Computed values

crystal	symmetry	case	method	remark	calculated energy gap [eV]	experiment
Bi2O2Se	I4/mmm	on the r2SCAN structure	G0W0@r2SCAN	-	1.20	-
pyrope garnet Al2Mg3Si3O12	-	-	DFT-PBEsol	-	5.03	band gap 8.7 eV (pyrope, 300 K, normal-incidence specular reflectance)
rock-salt SrO	-	-	r2SCAN0	-	5.85	band gap 5.8 eV
chalcopyrite InAgSe2	-	-	PBE0	-	1.56	band gap 1.22 eV (chalcopyrite, 13 K, optical absorption)
Sn2RbBr5	I4/mcm, No. 140	-	revPBE+D3	-	2.38	optical gap 3.2 eV (powder, optical spectroscopy)
Fe12BaO19	P63/mmc, No. 194	geometry: r2SCAN+U	B3LYP	-	2.67	-
rock-salt BaO	Fm-3m	-	B3LYP	-	3.87	band gap 4.0 eV (rocksalt)
ZnGdCsTe3	Cmcm, No. 63	r2SCAN+rVV10 optimized structure	B3LYP	-	2.57	optical gap 2.13 eV (at an unstated temperature, by optical absorption, on a single crystal)
BaLiB9O15	R-3c, No. 167	-	optB88-vdW	-	5.57	-
hexagonal La2O3	P-3m1	-	optB88-vdW	-	3.83	band gap 5.4 eV
AgBiP2Se6	R-3	-	r2SCAN-L	-	1.49	band gap 1.4 eV (powder, 295 K, diffuse reflectance)
marcasite-type RuAs2	Pnnm, No. 58	-	HSEsol	-	0.95	band gap 0.69 eV (powder, temperature-dependent resistivity)
ThOS	P4/nmm, No. 129	-	DFT-HSE06	-	1.99	band gap 2.22 eV (single crystal, single-crystal optical absorption)
Pb2V2O11Se2	P-1, No. 2	-	HSEsol	-	3.72	Pb2V2O11Se2 (triclinic): band gap 2.39 eV
Tl2TeBr6	P4/mnc, No. 128	r2SCAN+rVV10 optimized structure	r2SCAN0	-	3.40	optical gap 2.06 eV (optical)
FeBr2	P-3m1	on the r2SCAN+U+rVV10 structure	G0W0@r2SCAN	by VASP	1.91	-
CdK3B5O10	P21/c, No. 14	-	r2SCAN0	-	6.78	-
Al2Mo3O12	P21/c	-	DFT-PBE	-	3.73	-
Cs3As	P63cm, No. 185	r2SCAN+rVV10 optimized structure	CAM-B3LYP	-	2.85	-
K2S	Fm-3m	on the r2SCAN+rVV10 structure	QSGW with the vertex	-	4.64	-
cubic WAg2O4	-	geometry optimized with r2SCAN	LC-ωPBE	-	8.75	band gap 3.21 eV (powder, diffuse reflectance)
monazite CePO4	-	-	DFT-PBEsol	-	0.00	-
Zn3P2S8	P-4n2, No. 118	geometry optimized with r2SCAN	DD-RSH-CAM with spin-orbit coupling	-	4.05	band gap 3.12 eV (optical)
tetragonal TlSe	-	r2SCAN+rVV10 optimized structure	LC-ωPBE	-	4.54	band gap 0.74 eV (298 K)
CaI2	P-3m1, No. 164	r2SCAN+rVV10 optimized structure	G0W0@r2SCAN, plus r2SCAN's shift by spin-orbit coupling	-	5.80	band gap 6.0 eV
RbTi2P3O12	R-3c, No. 167	-	B3LYP	-	4.58	-
In3CuK2Se6	C2/c, No. 15	-	DFT-HSE06	-	1.83	-
PbTl4Te3	I4/mcm, No. 140	r2SCAN+rVV10 optimized structure	r2SCAN0	-	1.16	band gap 0.19 eV (tetragonal, single crystal, ellipsometry / UV-vis diffuse reflectance)
LiH3Se2O6	Pc, No. 7	geometry optimized with r2SCAN	an optimally tuned hybrid with spin-orbit coupling	-	7.25	optical gap 4.9 eV (single crystal, 298 K, approximate value, optical absorption edge)
antifluorite K2Se	-	r2SCAN+rVV10 optimized structure	r2SCANh	-	3.11	-
alpha-quartz-type GaAsO4	-	-	RPBE	-	3.13	-
orthorhombic SiSe2	Ibam	-	OFR2	-	1.81	SiSe2 (phase not stated): band gap 2.4 eV